First-principles data

Task: estimate the PET-OMat-S (machine-learned potential) result for PtNiSi2 in Pmn21 (+2.4% uniaxial strain along [100]).
Answer: V/N 13.9 Å3/atom

Q: What does SevenNet-l3i5 (machine-learned potential) give for ordered GeS₀.₅Se₀.₅ in No. 166?
A: The V/N is 21.6 Å3/atom.

As measured, C (Fd-3m) has a volume of 5.67 Å³/atom (diffraction).
Task: estimate the optB88-vdW result for C in Fd-3m.
Answer: V/N 5.9 Å3/atom

Task: estimate the PET-OMat-S (machine-learned potential) result for ordered In₀.₅Ga₀.₅Sb in No. 156 (+2% strain applied along the [11-20] axis).
Answer: V/N 33.7 Å3/atom

Q: What does PBE+D3(BJ) give for ZrPbN₂ in No. 156 (at a pressure of 1.5 GPa)?
A: The V/N is 18.9 Å3/atom.

Q: What does PET-OMat-S (machine-learned potential) give for SnHf₃C₂ in No. 164?
A: The V/N is 18.3 Å3/atom.

Task: estimate the PBEsol result for ordered Sc₀.₇₅Al₀.₂₅N in No. 65.
Answer: V/N 10.5 Å3/atom

Experiment gives unstrained PtS2 (P-3m1) a volume of 18.26 Å³/atom (diffraction).
Q: What does LDA give for platinum(IV) sulfide (PtS₂) in No. 164 (biaxially strained by +2% in the (0001) plane)?
A: The V/N is 16.5 Å3/atom.

Task: estimate the GFN1-xTB (tight binding) result for Al₃GaIn₂P₆ in No. 8 (+2% strain applied along the [010] axis).
Answer: V/N 23.3 Å3/atom

Task: estimate the PBE+D3(BJ) result for WSTe in Cm (-2.4% uniaxial strain along [100]).
Answer: V/N 21.0 Å3/atom

Q: What does EAM (force field) give for PdNi in No. 166?
A: The V/N is 13.2 Å3/atom.

As measured, Ag (P63/mmc) has a volume of 18.04 Å³/atom (diffraction).
Q: What does GFN1-xTB (tight binding) give for 4H-elemental silver?
A: The V/N is 18.9 Å3/atom.